DFT results

Calculations on KHgSbS$_{3}$ (C2/c) with r²SCAN yield an average volume per atom of 27.7 Å³/atom. Experiment gives it a volume of 26.51 Å³/atom (diffraction). With r2SCAN+rVV10, we obtain for LiNb$_{2}$Te$_{4}$ (P3m1) an average volume per atom of 26.1 Å³/atom. With r²SCAN, we obtain for HoFe2Al (Pmma) an average volume per atom of 17.0 Å³/atom. Calculations on La2SnO2 (I4/mmm) with r²SCAN yield an average volume per atom of 23.9 Å³/atom. With r²SCAN, we obtain for ZrTi$_{2}$Ga$_{4}$ (I4/mmm) an average volume per atom of 16.5 Å³/atom. With r²SCAN, we obtain for Y3Se2S2 (C2/m) an average volume per atom of 25.6 Å³/atom. With r²SCAN, we obtain for ordered Mg$_{0.5}$Zn$_{0.5}$Te$_{0.5}$Se$_{0.5}$ (R3m) an average volume per atom of 27.6 Å³/atom. Calculations on Tc$_{3}$P (I$\bar{4}$2m) with r²SCAN yield an average volume per atom of 13.6 Å³/atom. Calculations on BaSi (barium monosilicide) (Cmcm) with r2SCAN+rVV10 yield an average volume per atom of 31.1 Å³/atom. Experiment gives it a volume of 30.97 Å³/atom (diffraction). With r²SCAN, we obtain for Lu6MoSb2 (P-62m) an average volume per atom of 25.9 Å³/atom. In experiments on it, the volume is 25.83 Å³/atom (diffraction). With r2SCAN+U, we obtain for Ti$_{2}$V$_{2}$O$_{7}$ (P$\bar{1}$) an average volume per atom of 10.5 Å³/atom. With optB86b-vdW, we obtain for LaReN$_{3}$ (R$\bar{3}$c) an average volume per atom of 12.2 Å³/atom. Calculations on NiVO4 (C2/m) with r2SCAN+U yield an average volume per atom of 11.1 Å³/atom. With r²SCAN, we obtain for CsK2Ho(PO4)2 (P-3m1) an average volume per atom of 15.7 Å³/atom. Experiment gives it a volume of 16.04 Å³/atom (293 K, diffraction). Calculations on GaGeSb (P$\bar{3}$m1) with r2SCAN+rVV10 yield an average volume per atom of 26.6 Å³/atom. Calculations on dolomite-type barium titanium borate (R$\bar{3}$) with HSE yield an average volume per atom of 12.1 Å³/atom. Measurements on BaTi(BO3)2 (R-3) find a volume of 11.92 Å³/atom (diffraction). Calculations on CuCdGaS$_{3}$ (C222$_{1}$) with r2SCAN+rVV10 yield an average volume per atom of 20.4 Å³/atom. Calculations on ZnAlON (Pna2$_{1}$) with r²SCAN yield an average volume per atom of 11.1 Å³/atom. Calculations on Cu$_{2}$HgSiSe$_{2}$S$_{2}$ (C2) with r²SCAN yield an average volume per atom of 20.8 Å³/atom. With r²SCAN, we obtain for Sr$_{2}$RhO$_{4}$ (distrontium rhodate) (I4/mmm) an average volume per atom of 13.7 Å³/atom. With r²SCAN, we obtain for Heusler MgPd$_{2}$In an average volume per atom of 16.6 Å³/atom. With r2SCANh, we obtain for wurtzite aluminum nitride (P6$_{3}$mc) an average volume per atom of 10.3 Å³/atom. Measurements on it find a volume of 10.43 Å³/atom (diffraction). With r2SCAN+rVV10, we obtain for Sr2Ir2Sn (Immm) an average volume per atom of 24.2 Å³/atom. Calculations on Cu2ZnGeTe4 (Pmn21) with r²SCAN yield an average volume per atom of 27.1 Å³/atom. Calculations on Ca$_{4}$Bi$_{6}$O$_{13}$ (Amm2) with r2SCAN+rVV10 yield an average volume per atom of 16.0 Å³/atom. Calculations on CaZr2Rh3 (P4/mmm) with r²SCAN yield an average volume per atom of 18.8 Å³/atom. With HSE, we obtain for ordered SrSe$_{0.25}$S$_{0.75}$ (Pm$\bar{3}$m) an average volume per atom of 28.4 Å³/atom. With r²SCAN, we obtain for YRu$_{2}$O$_{6}$ (P$\bar{3}$1m) an average volume per atom of 12.4 Å³/atom. Calculations on AuSbF$_{6}$ (R$\bar{3}$) with r²SCAN yield an average volume per atom of 16.1 Å³/atom. With r2SCAN+rVV10, we obtain for TaTeS (P2$_{1}$/m) an average volume per atom of 23.3 Å³/atom. With r2SCAN+U, we obtain for NiGeO$_{3}$ (R$\bar{3}$) an average volume per atom of 9.6 Å³/atom. Calculations on Bi$_{3}$Te (Pmm2) with r2SCAN+rVV10 yield an average volume per atom of 33.7 Å³/atom.